V5W4Ru, (101) film, about 9 Å thick ({510} on the underlying cubic axes)
functional: HSE06
WF: 3.83 eV

LaYGeSe [R3m], (11-20) surface, 8.4 Å film
functional: PET-MAD-S 1.6 (machine-learned potential)
surface formation energy: 1.16 J/m^2

orthorhombic Cu2HgSnSe2S2 [Fmm2]
functional: MACE-MPA-0 (machine-learned potential)
isotropic shear modulus μ (Hill approximation): 17.94 GPa
aggregate Young's modulus Y (VRH): 48.45 GPa
maximum phonon frequency at Γ (simulation cell): 283.1 cm⁻¹
Cu2HgSnSe4–Cu2HgSnS4 mixing energy (I-42m endmembers as reference): 3.315 meV/atom
Poisson's ratio (Hill): 0.350
speed of sound (longitudinal, polycrystalline): 3.644 km/s

rhombohedral HgIn4As4Se(11-20) surface [R3m], film thickness 4.3 Å
functional: r2SCAN
CBM depth below vacuum: 3.57 eV

hexagonal VPd3(0001) surface [P6_3/mmc], film thickness 8.8 Å
functional: HISS
remark: doubtful: the cells may be in different spin or electronic states, so their differences needn't come from the stated change
electronic DOS in a window of about ±0.2 eV centered on the Fermi energy: 0.411 states/eV per atom
degree of spin polarisation around E_F: 25.66 %
max. atomic spin moment m_s: 2.480 μ_B

cubic RhZn7 [Fm-3m], neutral Vac_{Zn} defect (next to 12 Zn), 32-atom simulation cell, Rh-rich chemical potentials
functional: HSE06
remark: doubtful: it includes the strain energy of another functional's geometry
ΔE_f: -0.36 eV

monoclinic CaAuGa [C2/m]
functional: r2SCAN
mean atomic volume: 21.5 Å^3/atom
measured: CaAuGa (Pnma): volume 21.31 Å³/atom (diffraction)

monoclinic ferric arsenate [C2], Sn_{Fe} defect, 1 in every 4 substituted
functional: r2SCAN
remark: doubtful: the moment doesn't fit the electron count, so bands are partly filled on this k-mesh
total spin magnetic moment of the cell: 4.715 μ_B
max. atomic spin moment m_s: 3.777 μ_B

tetragonal CaZn2GaSi(100) surface [I-4m2], film thickness 8.0 Å
functional: PBEsol
WF: 4.02 eV

tetragonal AgAlGeO4 [I-4], Pb_{Al} defect, 1 in every 5 substituted
functional: WC
total spin magnetic moment of the cell: 0.926 μ_B
max. atomic spin moment m_s: 0.172 μ_B

monoclinic RbK3Au2P2 [Pm], neutral Au_{Rb} defect, vs. pure elements, 32 atoms/cell
functional: PET-OMat-S (machine-learned potential)
ΔE_f: 0.25 eV

orthorhombic Ti7Rh(100) surface [Immm], film thickness 6.1 Å
functional: r2SCAN
surface formation energy: 2.11 J/m^2

orthorhombic NaCdAs(001) surface [Pnma], film thickness 8.0 Å
functional: SG4
valence band maximum below the vacuum level: 3.00 eV

triclinic Au5Al2 [P-1], Sn_{Al} defect, 1 in every 8 substituted
functional: rMS-RPBEl
electronic DOS in a window of about ±0.4 eV centered on the Fermi energy: 0.258 states/eV per atom

tetragonal NbAu6Ni [P4/mmm]
functional: LDA
magnetic moment per atom: 0.00 Bohr magnetons per atom

monoclinic SrBiBS4(110) surface [C2/m], film thickness 11.2 Å
functional: HSE12
remark: doubtful: it includes the strain energy of another functional's geometry
surface formation energy: 0.30 J/m^2